First-principles data

Formula  Space group  Case  experiment  Functional  Remark  Result
MgGa2O4  R3m  -  -  HSE06  -  theoretical direct band gap 4.347 eV
InZrN2  P4/mmm  -  -  r²SCAN  -  volume 13 Å3/atom
Fe6PtPdNi2  P4mm  -3% biaxial strain in the (001) plane  -  HSE06  -  magnetic moment 2.1 μB/atom
YIrGe2  Cmcm  -  -  MACE-MPA-0 (machine-learned potential)  -  volume 20 Å3/atom
BaZrSn2O6  P4mm  -  -  GGA-PBEsol  -  volume 14 Å3/atom
FePt4Zn  P4/mmm  under biaxial strain of -4.5% in the (001) plane  -  AM05  -  mean density of states in a window of roughly ±0.2 eV centred on E_F 0.616 states/eV per atom; spin polarization around the Fermi energy -13.33 %; maximum site-projected spin moment 2.830 μ_B
Pd2CuSn  Pmmm  -  -  LDA  -  mean density of states in a window of roughly ±0.4 eV centred on E_F 0.469 states/eV per atom
C2N2S2Se  Pnma  pressurized to 0.5 GPa  C2N2S2Se (Pnma) at ambient pressure: volume = 20.37 Å³/atom (diffraction)  HSE06+D3(BJ)  -  volume 18 Å3/atom
Ba4CuAuSi6  Fmm2  -  -  SevenNet-0 (machine-learned potential)  without LO-TO splitting  highest optical phonon frequency at Γ 321 cm^-1
Pt3Se2  R32  -  -  HSE06  without LO-TO splitting  highest optical phonon frequency at Γ 206 cm^-1
GeSi6C7  Imm2  -  -  HSE06  -  formation energy -0.2 eV atom⁻¹
SrMnSb2  P4/nmm  -  -  LDA  -  volume 25 Å3/atom